formula & space group & case & theory & remark & result & expt. \\
\hline
PbLa$_2$GeO$_6$ & I4/m & - & MACE-MPA-0 (machine-learned potential) & - & volume 14.6 Å³ per atom & - \\
AgPdCs$_2$F$_6$ & Fm-3m & - & PBEsol & - & lowest optical phonon at the zone centre (negative if imaginary) -163.9 cm⁻¹ & - \\
Al$_2$GaInO$_6$ & Cm & - & PBEsol & - & shortest distance from O to its first shell of neighbours 1.766 Å; longest distance from O to its first shell of neighbours 2.197 Å & - \\
AgAsO2 & P4mm & at 1.5 GPa & r2SCAN & doubtful & density of states within about 0.2 eV of the Fermi level 0.036 states/eV per atom & - \\
Ta$_2$PbLi$_2$O$_7$ & I4/mmm & - & PBE & - & volume 12.3 Å³ per atom & - \\
LiMg & P4/mmm & on the lattice of LiBi & PBE & - & mean distance to the nearest neighbour 3.199 Å; mean distance from the Mg site to its 12 nearest neighbours 3.250 Å & - \\
ordered W$_{0.5}$Mo$_{0.5}$O$_2$ & P-6m2 & -3% biaxial strain in the (0001) plane & MS2 & - & mean electron effective mass 0.65 electron masses & - \\
PdRu & P4/mmm & on the lattice of NiRu & r2SCAN & - & density of states within about 0.2 eV of the Fermi level 1.140 states/eV per atom; mean Fermi velocity 5.308 10⁵ m/s & - \\
Bi$_2$S$_3$ & - & atomically thin sheet & LDA & - & lowest optical phonon at the zone centre (negative if imaginary) 47.71 cm⁻¹ & - \\
alpha-quartz SiO$_2$ & - & +0.5% biaxial strain in the (0001) plane & PBEsol & - & volume 12.9 Å³ per atom & unstrained SiO2 (P3221): volume = 12.56 Å³/atom (diffraction) \\
MoHfN$_2$ & P4/mmm & - & SevenNet-0 (machine-learned potential) & - & lowest optical phonon at the zone centre (negative if imaginary) -242.7 cm⁻¹ & - \\
Pb2SSe & R-3m & -1.5% uniaxial strain along [1-100] & PBE & - & mean transverse strain 0.468 % & - \\